Computed values

- MnRhAs in P-62m, hexagonal: PBEsol density of states within about 0.2 eV of the Fermi energy 0.479 states/eV per atom, spin polarisation near the Fermi level -68.04 %, largest local magnetic moment (spin contribution) 3.257 Bohr magnetons [observed: ordered moment 3.55 μB (for Mn, roughly, at 6 K, by neutron diffraction)]
- orthorhombic HgLa₂PbSi₂ in Imm2, uniaxially strained by +0.75% along [100]: PBE density of states within about 0.2 eV of the Fermi energy 0.371 states/eV per atom
- NiAs-type nickel bismuthide in P6<sub>3</sub>/mmc, hexagonal, +2% uniaxial strain along [0001]: r²SCAN density of states within about 0.2 eV of the Fermi energy 0.599 states/eV per atom, mean carrier speed at the Fermi energy 6.582 10⁵ m/s, E<sub>strain</sub> 1.707 meV per atom, uniaxial tensile stress (negative in compression) 1.440 GPa
- SrAl<sub>2</sub> in Fd-3m, cubic, on the lattice of BaAl2: WC density of states within about 0.2 eV of the Fermi energy 0.541 states/eV per atom
- Fe3AlH in Pm-3m: LDA density of states within about 0.2 eV of the Fermi energy 1.058 states/eV per atom, spin polarisation near the Fermi level -45.23 %, largest local magnetic moment (spin contribution) 1.849 Bohr magnetons
- Sn<sub>2</sub>GeGa<sub>5</sub> in P3m1, trigonal, on the lattice of Sn2GeSi5: optB88-vdW density of states within about 0.2 eV of the Fermi energy 0.495 states/eV per atom
- HfSiC2 in Pmm2: rev-vdW-DF2 density of states within about 0.2 eV of the Fermi energy 0.362 states/eV per atom, mean carrier speed at the Fermi energy 5.960 10⁵ m/s
- Hf<sub>2</sub>WMoN<sub>4</sub> in C2/m, monoclinic, at 4.5 GPa: PBE density of states within about 0.2 eV of the Fermi energy 0.245 states/eV per atom
- tetratantalum hafnium pentacarbide in Immm, orthorhombic: r²SCAN density of states within about 0.2 eV of the Fermi energy 0.251 states/eV per atom
- Cs<sub>2</sub>WF<sub>4</sub>Cl<sub>2</sub> in P4/mmm, tetragonal: PBE density of states within about 0.2 eV of the Fermi energy 0.933 states/eV per atom
- SnGe<sub>6</sub>C in P3m1, trigonal, +2% uniaxial strain along [0001]: r²SCAN density of states within about 0.2 eV of the Fermi energy 0.047 states/eV per atom, E<sub>strain</sub> 4.468 meV per atom, uniaxial tensile stress (negative in compression) 3.471 GPa
- ruthenium metal, at 4 GPa: WC density of states within about 0.2 eV of the Fermi energy 0.797 states/eV per atom